Task: estimate the DFT (LDA) result for K2CaZrS4 (space group P2/m).
Answer: bulk elastic modulus 51 GPa

Task: estimate the DFT-r2SCAN result for Mg2SeTe (space group R-3m) (at 1 GPa).
Answer: lattice parameter along the a axis 4.014 Å, unit-cell parameter c 19.68 Å, density 4.628 g/cc, average nearest-neighbor distance 2.809 Å, shortest center-to-vertex distance in the Te coordination polyhedron 2.905 Å and maximum first-shell bond length around tellurium 2.905 Å

Task: estimate the rSCAN result for AgI₃ (space group R3̄m).
Answer: theoretical energy band gap 0.3 eV

Task: estimate the DFT-HSE06 result for AgAlSe₂ (space group P4₂/m).
Answer: theoretical energy band gap 3.6 eV
When AgAlSe2 (I-42d) is measured, the band gap is 2.55 eV.

Q: What does mBJ give for Al₃PAsSb (space group Cm)?
A: The theoretical lowest direct bandgap is 1.501 eV.

Q: What does DFT-PBEsol give for Ga₃Al₂BN₆ (space group P3m1)?
A: The reciprocal of the direction-averaged inverse hole effective mass is 0.623 mₑ, the VRH shear modulus G is 69.82 GPa, the VRH Young's modulus is 188.3 GPa, the elastic stiffness constant C11 is 285.8 GPa and the elastic stiffness constant C12 is 218.9 GPa.

Q: What does vdW-DF-cx give for Hf2Mn3Fe (space group R-3m)?
A: The net magnetic moment μ is 0.5 Bohr magnetons per atom.

Q: What does DFT-HSE06 give for In3S2 (space group R-3m) (remark: without LO-TO splitting)?
A: The maximum zone-center phonon frequency (no LO-TO splitting) is 247 cm^-1.

Q: What does SevenNet-0 (machine-learned potential) give for Sc₂Pt₄Cu₂B (space group I4/mmm) (remark: without LO-TO splitting)?
A: The maximum zone-center phonon frequency (no LO-TO splitting) is 449 cm^-1.

Task: estimate the DFT-HSE06 result for BaMg2AgZn (space group I4mm).
Answer: theoretical energy band gap 0.0 eV

Task: estimate the DFT-PBEsol result for SrIr₂O₆ (space group P3̄1m) (applied [112̄0]–[11̄00] shear of +1.8%).
Answer: theoretical energy band gap 0.0 eV

Task: estimate the DFT (LDA) result for Ge (space group P4₂/mnm).
Answer: bulk elastic modulus 61 GPa
When Ge (Fd-3m) is measured, the bulk modulus is 77.2 GPa.

Task: estimate the SOGGA result for As₃AlN₃P (space group P3m1).
Answer: DOS within ~0.2 eV of E_F 0.267 states/eV per atom

Task: estimate the DD-RSH-CAM+SOC result for Ba₂Cu₃AgO₄ (space group C2/m) (+1% strain applied along the [010] axis).
Answer: theoretical energy band gap 3.6 eV

Q: What does DFT-PBEsol give for Ba₃MoO₆ (space group C2/m)?
A: The frequency of the lowest Γ-point optical mode (negative values denote imaginary frequencies) is 57.15 cm^-1, the average electronic part of the relative permittivity is 4.949 and the orientationally averaged refractive index in the long-wavelength limit is 2.225.

Q: What does DFT-r2SCAN give for TaTi₂Al₄ (space group I4/mmm)?
A: The density is 5.643 g/cc, the average nearest-neighbor distance is 2.626 Å, the lattice parameter along the a axis is 6.553 Å, the unit-cell parameter c is 5.272 Å and the average nearest-neighbor distance at the 4-coordinate Ta site is 2.813 Å.

Task: estimate the CHGNet 0.3.0 (machine-learned potential) result for BaSrCa₂O₂Te₂ (space group P3m1) (+3.6% biaxial (0001) strain at constant perpendicular cell length).
Answer: ΔE vs. the undeformed cell 20.94 meV atom⁻¹ and ⟨σ_∥⟩ (tension positive) 2.852 GPa

Task: estimate the DFT-HSE06 result for TiSi₃C₄ (space group P3m1) (at 2.5 gigapascals).
Answer: theoretical energy band gap 1.7 eV

Q: What does DFT-r2SCAN give for Ga₃ScO₆ (space group R3̄)?
A: The frequency of the lowest Γ-point optical mode (negative values denote imaginary frequencies) is 67.79 cm^-1, the average electronic part of the relative permittivity is 4.213, the orientationally averaged refractive index in the long-wavelength limit is 2.053 and the birefringence Δn (n_e − n_o) is -0.030.

Task: estimate the PET-MAD-S 1.6 (machine-learned potential) result for YSc5WO12 (space group P1).
Answer: v_t (polycrystal) 3.868 km/s and Debye temperature Θ_D from the average sound velocity 566.5 K

Task: estimate the WC result for NaICl₂ (space group P6₃/mmc).
Answer: mean atomic volume 33 Å3/atom

Q: What does DFT (LDA) give for Ti₂AlN (space group R3̄m)?
A: The formation energy is -1.4 eV/atom.

Q: What does PET-OMAD-S (machine-learned potential) give for In₂Ga₂AlP₅ (space group R3m)?
A: The mean atomic volume is 22 Å3/atom.

Task: estimate the DFT-PBEsol result for Y₂CuGa (space group Fm3̄m).
Answer: mean atomic volume 21 Å3/atom